Computed values

Nb on the W site in tungsten trisulfide (Pm-3m) (site fraction 1/8) was studied in DFT-r2SCAN, where its lattice constant a equals 4.674 Å, its mean distance from the doped site to its 6 nearest neighbours equals 2.375 Å and its change in volume per atom equals 1.045 %.
In substituting for Ba in Ba2GaTaO6 (Fm-3m) (1 in 8) was studied in B3LYP, where its theoretical widest gap near the Fermi level equals 2.797 eV, its theoretical gap between filled and empty levels equals 1.341 eV, its net spin moment of the cell equals 0.988 μB and its largest spin moment on one atom equals 0.513 μB.
The neutral P vacancy in pyrite-type platinum diphosphide (Pa-3) (simulation box of 24 atoms) was studied in DFT-PBEsol (remark: doubtful), where its net spin moment of the cell equals 0.284 μB and its largest spin moment on one atom equals 0.048 μB.
a HfZr2N3(10-10) slab (P-3m1) (11.1 Å thick) was studied in DFT (LDA), where its work function equals 4.0 eV.
Within rev-vdW-DF2, Li on the Cd site in CdGe2SiTe5 (P3m1) (site fraction 1/4) is found to have a density of states within about 0.4 eV of the Fermi level of 0.536 states/eV per atom.
a TiFeSb4(100) slab (I422) (10.0 Å thick) was studied in DFT-PBE, where its work function equals 4.6 eV.
Within RPBE, a NaCl-type strontium telluride(110) slab (9.5 Å thick) is found to have an electron affinity of 2.3 eV. When SrTe (Fm-3m) is measured, the electron affinity is 2.4 eV (temperature dependence of conductivity and thermionic emission).
Within PBE+D3(BJ), a neutral Se vacancy (site 1 of 2) in ε-InSe (P-6m2) (32-atom cell) is found to have a mean outward shift of the defect site's first shell of neighbours of -0.281 Å and a largest shift of a host atom of 0.283 Å.